First-principles data

With r2SCAN, we obtain for SiO2 (P6322) (+1.5% (11-20) biaxial strain) a volume of 16 Å³/atom. Experiment gives unstrained SiO2 (P3221) a volume of 12.55 Å³/atom (diffraction).

With PET-OMAD-S (machine-learned potential), we obtain for Pt4Ge3Si3 (P-6m2) (uniaxial strain ∥ [11-20]: +1%) a volume of 17 Å³/atom.

With BLYP, we obtain for InCuH2O2 (P-4m2) (at 4 GPa) a volume of 11 Å³/atom.

With CHGNet 0.3.0 (machine-learned potential), we obtain for spinel ZnCr2S4 (Fd-3m) a volume of 18 Å³/atom. Experiment gives it a volume of 17.72 Å³/atom (diffraction).